| formula | space group | case | theory | remark | result | measured |
|---|---|---|---|---|---|---|
| CuSrP | P63/mmc | - | vdW-DF2 | without LO-TO splitting | top zone-centre optical mode 229 cm-1 | - |
| ordered GaP0.5As0.5 | F-43m | - | GFN1-xTB (tight binding) | - | volume per atom 23 A^3/atom | - |
| HfV3Si8 | Amm2 | -0.75% uniaxial strain along [001] | rSCAN | - | DOS within ~0.4 eV of EF 0.476 states/eV per atom | - |
| FeSbO4 | F222 | +0.8% biaxial strain in the (100) plane | PBE | - | magnetic moment 0.0 μ_B/atom | - |
| Zr3Ge3N8 | Imm2 | - | MACE-MPA-0+D3(BJ) (machine-learned potential) | - | formation energy from the elements -0.7 eV atom⁻¹ | - |
| Ge3Si5 | Cm | +1.5% uniaxial strain along [100] | LDA | - | volume per atom 21 A^3/atom | - |
| GeSe | - | nanosheet | PBE+SOC | - | ionization energy 4.2 eV | - |
| HfSnPb2O6 | P4/mmm | - | LDA | - | calculated density 10.06 g/cc; avg. NN distance rNN 2.183 Å; lattice parameter along the a axis 4.067 Å; lattice constant c 8.055 Å; average distance from the Hf site to its 6 nearest neighbors 2.035 Å | - |
| Co | Fm-3m | - | LDA | - | magnetic moment 1.5 μ_B/atom | saturation moment per atom = 1.7 μB (fcc, bulk phase value) |
| Co2ThGe2 | P4/nmm | no spin | r²SCAN | - | volume per atom 16 A^3/atom | - |
| ordered GeTe0.5Se0.5 | P4/mmm | - | rev-vdW-DF2 | without LO-TO splitting | top zone-centre optical mode 88 cm-1 | - |
| Al2Ga3N2As3 | R3m | -1.5% uniaxial strain along [0001] | PBE | - | lattice parameter along the a axis 3.723 Å; lattice constant c 45.53 Å; calculated density 4.702 g/cc; avg. NN distance rNN 2.187 Å; d_min(Al–first shell) 2.194 Å; distance from Al to its farthest first-shell neighbor 2.431 Å | - |
| ZnPbS2 | P3m1 | - | LDA | doubtful: it includes the strain energy of another functional's geometry | formation energy from the elements -0.6 eV atom⁻¹ | - |
| ordered Si0.5Sn0.5 | C2/c | -0.5% biaxial strain in the (001) plane | GFN1-xTB (tight binding) | - | lowest Γ-point phonon frequency excluding acoustic modes (imaginary reported as negative) 16.82 cm-1 | - |
| AgZr | P4/nmm | on the lattice of TiAg | LDA | doubtful | DOS within ~0.2 eV of EF 0.595 states/eV per atom; Fermi-surface average of vF 4.005 10⁵ m/s | - |
| α-ZrSi | - | +0.75% biaxial strain in the (010) plane | PBE | - | volume per atom 18 A^3/atom | unstrained ZrSi (Pnma): volume = 17.41 Å³/atom (diffraction) |
| ordered Hf0.5Zr0.5SiO4 | Pmm2 | - | PET-OMat-S (machine-learned potential) | - | volume per atom 12 A^3/atom | - |
| B2 AgMg | Pm-3m | +1.5% biaxial strain in the (001) plane | PBE | without LO-TO splitting | top zone-centre optical mode 192 cm-1 | - |
| InAlSb2 | P-4m2 | at 2 GPa | GW (G0W0 from LDA) | - | computed band gap Eg 1.1 eV | - |
| PbSn3O8 | Cmmm | - | r²SCAN+rVV10 | without LO-TO splitting | top zone-centre optical mode 747 cm-1 | - |
| ScInAl2O6 | R3 | - | PBEsol | doubtful | directional harmonic mean hole mass ⟨1/mh*⟩⁻¹ 4.759 m_0 | - |
| SnSi2O6 | C2 | - | PBEsol | - | CBM effective mass 0.57 m_0 | - |
| WC-type NbN | P-6m2 | at 12 GPa | PET-OMat-S (machine-learned potential) | without LO-TO splitting | top zone-centre optical mode 574 cm-1 | - |
| ordered AlP0.25Sb0.75 | Cm | - | PBEsol | - | calculated density 3.896 g/cc; avg. NN distance rNN 2.527 Å; lattice parameter along the a axis 15.71 Å; lattice parameter b 4.224 Å; lattice constant c 7.314 Å; conventional unit-cell parameter β 117.7 degrees | - |
| ordered GeS0.5Se0.5 | - | nanosheet, -1% biaxial strain in its plane | PBE+SOC | - | ionization energy 4.6 eV | - |
| MgMn6Sn6 | P6/mmm | spins ferromagnetic | PBE | - | lattice parameter along the a axis 5.443 Å; lattice constant c 8.985 Å; calculated density 7.679 g/cc; avg. NN distance rNN 2.753 Å | MgMn6Sn6 (P6/mmm): a = 5.52, c = 9.043 Å (powder XRD) |
| B6N5P | P-62m | at 6 GPa | GFN1-xTB (tight binding) | - | volume per atom 9 A^3/atom | - |
| Co2PdNi4 | R-3m | +2.4% biaxial strain in the (0001) plane, other dimensions held | PBE | - | avg. NN distance rNN 2.507 Å; d_min(Co–first shell) 2.481 Å; distance from Co to its farthest first-shell neighbor 2.692 Å | - |
| PbZnSb4O12 | P-31m | - | SevenNet-l3i5 (machine-learned potential) | - | K0 101 GPa | - |
| SiC | P-6m2 | - | r²SCAN | doubtful: it includes the strain energy of another functional's geometry | relative energy E_rel (reference: P63mc structure) 1463 meV atom⁻¹ | - |
| NiNb2Ti5Si8 | Pm | - | PBEsol | - | formation energy from the elements -0.7 eV atom⁻¹ | - |
| ordered In0.5Ga0.5P0.5Sb0.5 | Pmm2 | +2.4% biaxial strain in the (100) plane | PBEsol | - | lattice parameter along the a axis 4.120 Å; lattice parameter b 4.355 Å; lattice constant c 6.176 Å; calculated density 5.054 g/cc; avg. NN distance rNN 2.543 Å; d_min(Sb–first shell) 2.661 Å | - |